tetragonal rutile SnO<sub>2</sub> by DFT-PBE → shear modulus (VRH average) 84.04 GPa, Young's modulus (Voigt–Reuss–Hill average) 216.7 GPa, elastic tensor component C<sub>11</sub> 208.9 GPa, elastic tensor component C<sub>12</sub> 139.8 GPa, elastic tensor component C<sub>13</sub> 127.2 GPa, elastic tensor component C<sub>33</sub> 374.5 GPa [experiment: shear modulus = 101 GPa (single crystal, Voigt-Reuss-Hill average of ultrasonic elastic constants), Young's modulus = 263 GPa (298 K), C11 = 261.7 GPa (single crystal), C12 = 177.2 GPa (single crystal), C13 = 155.5 GPa (single crystal), C33 = 449.6 GPa (single crystal)]
Au<sub>3</sub>TaS<sub>2</sub>Te<sub>2</sub> (Cmm2) by DFT (r2SCAN) → theoretical electronic band gap 0.93 eV
dyscrasite (Ag<sub>3</sub>Sb) (Pmm2) by DFT (r2SCAN) → frequency of the lowest Γ-point optical mode (negative values denote imaginary frequencies) 47.74 cm-1
ordered Mg<sub>0.5</sub>Zn<sub>0.5</sub>O (Pmn2<sub>1</sub>), +2% uniaxial strain along [010] by DFT-PBE → maximum distance from O to its first-shell neighbors 2.057 angstrom, mean transverse normal strain -0.723 %